Calculated properties

| Crystal | Symmetry | Method | Atomic volume [Å³/atom] | experiment |
|---|---|---|---|---|
| NbTiSi | Ima2 | PET-OMat-S (machine-learned potential) | 16.0 | - |
| WNbPt2 | C2/m | GGA-PBEsol | 15.4 | - |
| Al12Nb3Ti | Im-3m | r²SCAN | 15.6 | - |
| Ag2ClBr | I-42d | r²SCAN | 28.5 | - |
| MgYRh | P-62m | r²SCAN | 20.6 | - |
| Ga6Ni4La | P-6m2 | HSE | 15.1 | - |
| Zn6La2Ge3 | P-62m | GGA-PBEsol | 18.6 | volume 19.41 Å³/atom (diffraction) |
| MgMn2F6 | R-3 | r2SCAN+rVV10 | 14.2 | - |
| Au2ClF3 | C2 | rVV10 | 17.8 | - |
| SrSO3 (strontium sulfite) | P21/m | MACE-MPA-0+D3(BJ) (machine-learned potential) | 14.7 | - |
| Sn6AuNi3 | R-3m | r²SCAN | 19.8 | - |
| Ga2MnMo3C2 | P3m1 | GGA-PBEsol | 12.4 | - |
| Au6In2BiSb3 | Pm | PET-OMat-S (machine-learned potential) | 24.4 | - |
| BaNiZnAs2 | I-4m2 | r²SCAN | 21.2 | - |
| CrRbSe2 | R3m | r2SCANh | 24.8 | - |
| SrCo2O3 | Cmmm | MACE-MPA-0 (machine-learned potential) | 14.3 | - |